We ran r2SCAN+rVV10 on AgBa6N3 (P-1) and found that its heat of formation is -0.56 eV/atom.
We ran r²SCAN on BiHf2 (I4/mmm) and found that its heat of formation is -0.17 eV/atom.
When skutterudite iridium triantimonide is calculated with revTPSS, the heat of formation is -0.31 eV/atom. Experiment gives it a formation enthalpy of -182 kJ/mol (powder, high-temperature direct synthesis calorimetry).
When rhombohedral bismuth selenide is calculated with HSE06, corrected for spin-orbit coupling, the heat of formation is -0.28 eV/atom. As measured, it has a formation enthalpy of -33.5 kcal/mol (298 K, high-temperature calorimetry).
When CsYb2F7 (Cmmm) is calculated with r²SCAN, the heat of formation is -3.93 eV/atom.
When Sm5Ge3C (P63/mcm) is calculated with r²SCAN, the heat of formation is -0.78 eV/atom.
We ran revTPSS on indium antimonide-I and found that its heat of formation is -0.04 eV/atom. In the lab, InSb (F-43m) shows a formation enthalpy of -30.5 kJ/mol (zincblende, 300 K).
When In2Mn3O8 (P-1) is calculated with r2SCAN+U, the heat of formation is -1.90 eV/atom.
We ran r²SCAN on Cr3Ni4Rh4 (Immm) and found that its heat of formation is -0.03 eV/atom.
When Ag6CaF12 (P-1) is calculated with r²SCAN, the heat of formation is -1.72 eV/atom.
We ran MS2 on Rh2SnTi (I4/mmm) and found that its heat of formation is -0.82 eV/atom.
When Fe3Ga2 (C2/m) is calculated with r²SCAN, the heat of formation is -0.07 eV/atom.
When Cl18LuTa6 (R-3) is calculated with r2SCAN+rVV10, the heat of formation is -1.77 eV/atom.
When MoNaO8PuW (I-4) is calculated with r²SCAN, the heat of formation is -2.60 eV/atom.
We ran revTPSS on orthorhombic antimony selenide and found that its heat of formation is -0.29 eV/atom. As measured, Sb2Se3 (Pnma) has a formation enthalpy of -127.6 kJ/mol (orthorhombic, 298 K).
We ran r2SCAN0 on δ-erbium(III) sulfide (P21/m) and found that its heat of formation is -2.49 eV/atom.